* In2AlPAs2 (P3m1): revPBE (remark: doubtful: it includes the strain energy of another functional's geometry) formation energy -0.3 eV per atom
* chalcopyrite AgAlSe2 (I-42d): MACE-MPA-0 (machine-learned potential) formation energy -0.6 eV per atom
* ordered In0.6Ga0.4As (Imm2): PET-OMAD-S+D3(BJ) (machine-learned potential) formation energy -0.2 eV per atom
* Pb2PF (R-3m): r²SCAN formation energy -0.9 eV per atom
* Bi2O2Se (I4/mmm): r2SCAN+rVV10 (remark: doubtful: it includes the strain energy of another functional's geometry) formation energy -1.1 eV per atom [measured: formation enthalpy -437.7 kJ/mol (298 K, temperature dependence of measured decomposition pressure)]
* zinc-blende ZnS (F-43m): GGA-PBE formation energy -0.8 eV per atom [measured: formation enthalpy -205.98 kJ/mol (sphalerite, 298.15 K)]
* Hf2VSe6 (C2/m), two-dimensional structure, layer count 1: PET-OMat-S (machine-learned potential) (remark: doubtful: it includes the strain energy of another functional's geometry) formation energy -1.1 eV per atom
* ordered SnS1.25Te0.75 (R3m): SCAN (remark: doubtful: it includes the strain energy of another functional's geometry) formation energy -0.3 eV per atom